DFT (LDA) gives InAgAsI in R3m a calculated E_gap of 0.00 eV. DFT-PBE predicts that a (0001) slab of D019 Mg0.25Cd0.75 (10.0 Å film) has a calculated E_gap of 0.00 eV. When bulk MgCd3 (DO_19, P63/mmc) is measured, the band gap is 0 eV (a metal, no gap). DFT (LDA) predicts that a (010) slab of AlGaInAs3 in Imm2 (4.1 Å film) has a calculated E_gap of 1.33 eV. HSE06@PBE predicts that a 2D form of 2H-tungsten ditelluride (4 layers) has a calculated E_gap of 1.27 eV. Measurements on WTe2 (1T' monolayer, Pmn21) find a band gap of 0.06 eV (monolayer, film, doped, ARPES). WC predicts that a (100) slab of tetragonal zirconium dioxide (9.1 Å film) has a calculated E_gap of 2.84 eV. Experiment gives bulk ZrO2 (tetragonal, P42/nmc) a band gap of 5.8 eV. LDA (VWN) predicts that GaAl2B3N3P3 in P31m has a calculated E_gap of 0.95 eV. HSE06@PBE predicts that a (100) slab of Al2InAs3 in I-4m2 (4.1 Å film) has a calculated E_gap of 2.26 eV. r2SCAN+rVV10 predicts that a (010) slab of SnPbTe2 in C2/m (4.6 Å film) has a calculated E_gap of 1.01 eV. DFT (LDA) predicts that a (010) slab of ordered Hf0.5Zr0.5O2 in Pmmn (5.3 Å film) has a calculated E_gap of 2.42 eV. DFT-PBEsol gives the (11-20) surface of Mg3SSeTe in P3m1 (8.5 Å film) a calculated E_gap of 2.31 eV. optB86b-vdW gives zircon-type yttrium orthovanadate a calculated E_gap of 2.94 eV. As measured, it has a band gap of 3.8 eV (zircon, single crystal, optical absorption and reflectance). r2SCAN+rVV10 gives ZrTa2Si9C12 in P31m a calculated E_gap of 0.00 eV. DFT-HSE06 predicts that the (110) surface of YLuN2 in P4/mmm (7.1 Å film) has a calculated E_gap of 1.23 eV. DFT-PBEsol gives a (11-20) slab of ZnLi2Si3 in P3m1 (6.1 Å film) a calculated E_gap of 0.00 eV. HSE06@PBE predicts that a (11-20) slab of ordered Cd0.5Zn0.5Te in P3m1 (6.8 Å film) has a calculated E_gap of 2.58 eV. HSE06@PBE gives a 2D form of Bi2S3 (bismuth(III) sulfide) in R-3m (2 layers) a calculated E_gap of 1.27 eV. In the lab, bulk Bi2S3 (Pnma) shows a band gap of 1.3 eV (direct). HSE06@PBE predicts that a (110) slab of sphalerite zinc telluride (10.9 Å film) has a calculated E_gap of 2.39 eV. In the lab, bulk ZnTe (F-43m) shows a band gap of 2.26 eV (bulk). PBE+D3 predicts that a (001)-oriented slab of SiO2 (silica) (about 9 Å thick, with Te for the outermost O) has a calculated E_gap of 1.52 eV. HSE03 gives a (010) slab of GeSiN2O in Cm (4.5 Å film) a calculated E_gap of 1.48 eV. AM05 predicts that MoMgPbSrO6 in I-4 has a calculated E_gap of 2.12 eV. DFT-HSE06 predicts that Sb2Se3 (antimony triselenide) in Pnma has a calculated E_gap of 1.25 eV. In experiments on it, the band gap is 1.18 eV (298 K). DFT-PBEsol predicts that ordered Sc0.5Al0.5N in P-4m2 has a calculated E_gap of 2.08 eV. HSE06@PBE predicts that SnPbO2 in P4/nmm has a calculated E_gap of 1.06 eV. DFT-PBE gives a (11-20) slab of GaAl2NP2 in P3m1 (3.6 Å film) a calculated E_gap of 1.81 eV. DFT-PBE predicts that a (11-20) slab of Co3Ge2 in P-6m2 (7.8 Å film) has a calculated E_gap of 0.00 eV. DFT-HSE06 predicts that a 2D form of ordered NbTe0.75S0.25Se (remark: doubtful: the step to a band edge, which was taken from another method's bands, may not hold here) has a calculated E_gap of 0.00 eV. HSE06@PBE predicts that a (11-20) slab of NaTlF2 in R-3m (7.0 Å film) has a calculated E_gap of 4.12 eV. DFT-PBE gives Bi5Pt4P3 in R3 a calculated E_gap of 0.00 eV. DFT-r2SCAN predicts that a (110) slab of hafnon (hafnium silicate) (9.4 Å film) has a calculated E_gap of 4.92 eV. As measured, bulk HfSiO4 (amorphous) has a band gap of 6.0 eV. DFT-PBEsol predicts that a (111)-oriented slab of SrH2 (strontium hydride) (about 10 Å thick) has a calculated E_gap of 1.44 eV. r2SCAN+rVV10 gives a 2D form of rhombohedral boron nitride (1 layer) a calculated E_gap of 5.18 eV. Experiment gives BN (R3m) an optical gap of 6.15 eV (film, 1 layer, 4 K, deep-UV reflectance contrast). HSE06@PBE gives a (11-20) slab of ordered Ga0.75Al0.25N in P3m1 (7.9 Å film) a calculated E_gap of 3.20 eV. Experiment gives Ga0.75Al0.25N (alloy, amorphous) an optical gap of 4.1 eV (film, from transmission cutoff near 300 nm, UV-visible transmission).